DFT results

tetragonal KGaI₂ (P4/mmm, No. 123) by HSE06 -> calculated band gap 2.6 eV
monoclinic potassium chromium trifluoride by r²SCAN -> formation energy -2.9 eV per atom
tetragonal Rb₄RhO₅ (I4, No. 79) by r²SCAN -> formation energy -1.2 eV per atom
tetragonal HgAu₂SnSe₄ (I4̄, No. 82) by r2SCAN+rVV10 -> density 7.68 g/cm³, cohesive energy 3.03 eV/atom
monoclinic Lu₃InSe₆ (Pm, No. 6) by r2SCAN+rVV10 -> magnetic moment 0.0 μB per atom
HfIrSn (F-43m) by r²SCAN -> formation energy -0.8 eV per atom
rhombohedral barium orthoborate (Ba₃(BO₃)₂) (R3̄c, No. 167) by HSE06 -> calculated band gap 6.0 eV
rhombohedral cesium hexafluorobismuthate (CsBiF₆) (R3̄, No. 148) by r²SCAN -> volume 19 Å³ per atom; vs expt.: volume 18.78 Å³/atom (diffraction)
cubic zirconium fluoride (ZrF₄) (Im3̄m, No. 229) by PBE -> volume 20 Å³ per atom; vs expt.: ZrF4 (P42/m): volume 12.04 Å³/atom (293 K, diffraction)
orthorhombic holmium(III) hydroxide (Ho(OH)₃) (Imm2, No. 44) by HSE06 (remark: 4f levels left out) -> calculated band gap 6.3 eV
Sc6TeO12 (R-3) by r²SCAN -> shear modulus 85 GPa, Young's modulus 220 GPa
monoclinic vanadia (V₂O₅) (C2/m, No. 12) by r2SCAN+rVV10 -> density 3.46 g/cm³, cohesive energy 5.90 eV/atom; vs expt.: V2O5 (Pmmn): cohesive energy 5.6292 eV per atom (0 K); V2O5 (rhombic, Pmmn): density 3.357 g/cm³ (291 K)